Crystal	Space group	System	Method	Volume per atom [Å^3/atom]	measured
rhombohedral In$_4$PAsSb$_2$	No. 160	1 GPa	r2SCANh+SOC	30.2	-
rhombohedral WNb$_3$C$_3$	No. 160	-	DFT-PBEsol	11.9	-
orthorhombic Mg$_3$HfZr$_2$Ir$_3$Al$_3$	No. 44	-	r2SCAN+D3(BJ)-ATM	16.3	-
MgZnO2	P4/mmm	-0.5% uniaxial strain along [110]	PBEsol+D3(BJ)	9.3	-
Ge4Se2STe	Cmmm	-	DFT (LDA)	21.3	-
CdI2-type hafnium disulfide	-	-	rev-vdW-DF2	22.2	-
AgNCO	P21/m	-	r2SCAN+D3(BJ)	14.2	volume 14.89 Å³/atom (diffraction)
trigonal BaMgAu$_2$Ga$_2$	No. 164	-	MACE-MPA-0 (machine-learned potential)	23.2	-